DFT results

At the PET-OMat-S (machine-learned potential) level, zinc blende GaN (F-43m) (+1.5% uniaxial deformation along [111]) shows a volume per atom of 11.9 Å3/atom. Measurements on unstrained GaN (P63mc) find a volume of 11.52 Å³/atom (diffraction).
At the DFT (LDA) level, Cu2SiS3 (Imm2) ((010)-plane biaxial strain: -0.75%) shows a volume per atom of 16.5 Å3/atom.
According to mBEEF, Al5P2AsBi2 (I-4m2) has a volume per atom of 25.0 Å3/atom.
According to r²SCANh, MgSe2 (C2/m) (remark: doubtful: it relaxed to a cell whose proportions differ from the given one's by over 8%) has a volume per atom of 24.5 Å3/atom.
At the SCAN+rVV10 level, FeSi (R-3m) shows a volume per atom of 10.0 Å3/atom.
At the PET-MAD-S 1.6 (machine-learned potential) level, SrBaTe2 (R3m) shows a volume per atom of 40.6 Å3/atom.
At the hybrid DFT (HSE06) level, Zn6Pd3TiZr2 (Imm2) shows a volume per atom of 15.7 Å3/atom.
At the MACE-MPA-0 (machine-learned potential) level, AlB2 (P6/mmm) shows a volume per atom of 8.4 Å3/atom.
According to DFT-PBEsol, GaNi2Y2 (Immm) has a volume per atom of 17.8 Å3/atom.
According to PET-OMAD-S (machine-learned potential), In2PSb (Cm) has a volume per atom of 29.6 Å3/atom.
According to r²SCAN+SOC, Heusler AlRu2Nb (+0.8% uniaxial deformation along [001]) has a volume per atom of 14.6 Å3/atom. In the lab, unstrained AlRu2Nb (Fm-3m) shows a volume of 14.43 Å³/atom (diffraction).
According to DFT (r2SCAN), Al5Co4Ta (P4/mmm) has a volume per atom of 12.3 Å3/atom.
According to Hartree-Fock, Ga2In5P3As4 (R3m) has a volume per atom of 26.7 Å3/atom.
At the DFT-PBEsol level, emplectite (BiCuS2) shows a volume per atom of 21.2 Å3/atom. Measurements on BiCuS2 (Pnma) find a volume of 21.81 Å³/atom (diffraction).
At the PET-OMAD-S (machine-learned potential) level, TaZrBa2O6 (Fm-3m) shows a volume per atom of 14.1 Å3/atom.
According to DFT-PBEsol, W2SrBaO8 (I-4) has a volume per atom of 15.4 Å3/atom.